Simulation summary

We ran PET-OMAD-S (machine-learned potential) on luzonite-type Ga$_{0.75}$In$_{0.25}$P (P$\bar{4}$3m) and found that its bulk modulus is 75 GPa. Experiment gives unstrained InTe (I4/mcm) a band gap of 0.22 eV (polycrystal, optical absorption). We ran DFT (LDA) on tetragonal indium telluride (InTe) (I4/mcm) (+2% (001) biaxial strain) and found that its calculated band gap is 0.00 eV. When rhombohedral Be$_3$ZnS$_2$Te$_2$ (R3m) is calculated with DFT-PBE, the lattice constant a is 3.842 Å, the lattice constant c is 37.51 Å, the density is 4.276 g/cm³ and the mean distance to the nearest neighbour is 2.286 Å. When TaVSn2S6TeSe (P3m1) (+1.6% biaxial strain in the (0001) plane) is calculated with DFT-r2SCAN, the density of states within about 0.4 eV of the Fermi level is 0.329 states/eV per atom, the spin polarisation near the Fermi level is 40.64 % and the largest spin moment on one atom is 1.444 μB.